DFT results

As1 Li1 Sr1 in P$\bar{6}$m2, No. 187 by HISS+SOC → V/N 24 Å3/atom; vs expt.: As1 Li1 Sr1 (Pnma): volume 23.13 Å³/atom (295 K, diffraction)
Cu2 Mg1 Si2 Y1 in P$\bar{3}$m1, No. 164 by DFT-LDA → average DOS within approximately ±0.2 eV of the Fermi level 0.348 states/eV per atom
Ir1 Mo1 Pt8 in P4/m, No. 83 by MS-B86bl → V/N 15 Å3/atom
La1 O6 Ru1 Sr2 in P$\bar{1}$, No. 2 by GGA-PBEsol (remark: not the ground state; without LO-TO splitting) → top zone-centre optical mode 717 1/cm
ilmenite-type CaPbO3 in R-3 by HSE → theoretical band gap E$_{g}$ 2.9 eV
Ti2GaGe3 in Amm2 by HSE (remark: without LO-TO splitting) → top zone-centre optical mode 307 1/cm
Cu1 Ni1 Te1 in F$\bar{4}$3m, No. 216, biaxially strained by -3% in the (001) plane, cell otherwise fixed by optB86b-vdW → average DOS within approximately ±0.2 eV of the Fermi level 0.479 states/eV per atom, Fermi-surface average of v$_{F}$ 6.315 10⁵ m/s, energy relative to the unstrained structure 23.58 meV per atom, mean biaxial stress (tension positive) -8.078 GPa
In3 Mg2 Pd2 Sr1 in Cm, No. 8 by optPBE-vdW → V/N 24 Å3/atom
O1-NiO2 in P-3m1, -1.6% uniaxial strain along [1-100] by vdW-DF2 (remark: doubtful: it relaxed to a cell whose proportions differ from the given one's by over 8%) → theoretical min. direct gap 0.898 eV
Mo1 Se3 Te1 Zr1 in P3m1, No. 156, shear strain of +1.5% between the [1$\bar{1}$00] and [0001] directions by rVV10 (remark: without LO-TO splitting) → top zone-centre optical mode 277 1/cm
Al2 Ge1 Zr1 in I4/mmm, No. 139 by HSE (remark: doubtful: it includes the strain energy of another functional's geometry) → formation enthalpy -0.5 eV per atom
mercury(II) cyanamide (HgCN$_{2}$) in P2$_{1}$/c, No. 14, under uniaxial strain of +2.4% in the [001] direction by optB88-vdW → theoretical min. direct gap 2.208 eV
Pb1 S4 Sr3 in P4/mmm, No. 123 by DD-r2SCANH → theoretical band gap E$_{g}$ 2.4 eV
RbSbTe2 in R-3m by r²SCAN → V/N 38 Å3/atom
Cr3 S5 Se1 V1 in P1, No. 1 by HSE (remark: not the ground state) → magnetic moment 1.1 μB/atom
nickel metavanadate (NiV$_{2}$O$_{6}$) in C2/m, No. 12 by GGA-PBEsol → minimum optical phonon frequency ω$_{min}$ at the Γ point (imaginary modes negative) 82.51 1/cm